DFT results

1. Sc3SbTe2 in Immm, no. 71: r2SCAN atomic volume 25.5 Å^3/atom
2. CdPbSeTe in P3m1: vdW-DF3-opt1 atomic volume 33.1 Å^3/atom
3. Ba2Cu3O5 in Cmmm, no. 65: PBEsol atomic volume 14.6 Å^3/atom
4. Sr2HfPtO6 in C2/m: SevenNet-l3i5 (machine-learned potential) atomic volume 13.3 Å^3/atom
5. Ga2BN2P in Imm2, no. 44: PBEsol atomic volume 11.5 Å^3/atom
6. Ca3S2Te in P-3m1, -0.75% biaxial strain in the (0001) plane: PBEsol atomic volume 24.8 Å^3/atom
7. LiAlO2 in R-3m, no. 166: SevenNet-l3i5+D3(BJ) (machine-learned potential) atomic volume 9.7 Å^3/atom; vs lab value: LiAlO2 (P41212): volume = 10.52 Å³/atom (diffraction)
8. Ni3PdSi8 in Pm-3m, no. 221: GFN1-xTB (tight binding) atomic volume 15.5 Å^3/atom
9. NaK2F3 in I4/mmm, no. 139: LDA atomic volume 15.5 Å^3/atom
10. Sr3CaBr8 in I4/mmm, no. 139, uniaxial strain ∥ [001]: -1.5%: r²SCAN+rVV10 atomic volume 31.9 Å^3/atom
11. Sn4GePb3 in Pmm2, no. 25: r²SCAN+SOC atomic volume 36.0 Å^3/atom
12. HfZrCo2Zn in Imm2, +0.75% uniaxial strain along [010]: MACE-MPA-0 (machine-learned potential) atomic volume 15.7 Å^3/atom
13. Ba3GeO5 in P-43m: MS1 atomic volume 19.3 Å^3/atom
14. LiMgRhH6 in F-43m: r2SCAN atomic volume 7.9 Å^3/atom
15. AuAgIn2O4 in P-6m2, at 4 GPa: HISS atomic volume 14.1 Å^3/atom
16. MoRuAl in I4mm, no. 107: TM atomic volume 14.1 Å^3/atom
17. Nb2CSi in P6_3/mmc, no. 194: PBEsol atomic volume 13.6 Å^3/atom
18. BaMn2Bi2 in I4/mmm, no. 139: r²SCAN+rVV10 atomic volume 29.3 Å^3/atom
19. Nb3Mo3AlSn in R3, no. 146: HSE06 atomic volume 16.7 Å^3/atom
20. Sn2Si7C in R3m, no. 160, (0001) in-plane biaxial strain of -1.5%: HSE06 atomic volume 20.0 Å^3/atom
21. Hf2RhCu3 in P4mm, no. 99: PBEsol atomic volume 15.0 Å^3/atom
22. VGe2 in I4/mmm, no. 139: HSE06 atomic volume 14.3 Å^3/atom
23. V2SiO5 in I4_1/amd, no. 141, uniaxial strain ∥ [001]: -4.5%: PBEsol atomic volume 10.7 Å^3/atom
24. LiNbO2 in P63/mmc: PBEsol atomic volume 9.4 Å^3/atom; vs lab value: volume = 9.66 Å³/atom (diffraction)
25. Rb2SnCd2Te4 in C2/m: r²SCAN+SOC atomic volume 36.9 Å^3/atom
26. WNi2 in Immm, no. 71: LDA atomic volume 11.7 Å^3/atom
27. HfGa5 in Cmmm, no. 65: vdW-DF3-opt2 atomic volume 17.5 Å^3/atom
28. GeTiN2O in I4mm, no. 107: PBEsol atomic volume 13.8 Å^3/atom
29. Ti2Pt2SiGe in P-4m2, no. 115: vdW-DF-C09 atomic volume 17.1 Å^3/atom
30. ZrCoGe2 in P4/nmm: MACE-MPA-0 (machine-learned potential) atomic volume 16.2 Å^3/atom
31. Cd4Hg3S6Se in R3m, no. 160, P = 2 GPa: PBEsol atomic volume 24.7 Å^3/atom
32. 1T-TaS2 in P-3m1, no. 164, (0001) in-plane biaxial strain of +2.4%: rVV10 atomic volume 20.6 Å^3/atom; vs lab value: unstrained TaS2 (Fmm2): volume = 35.06 Å³/atom (diffraction)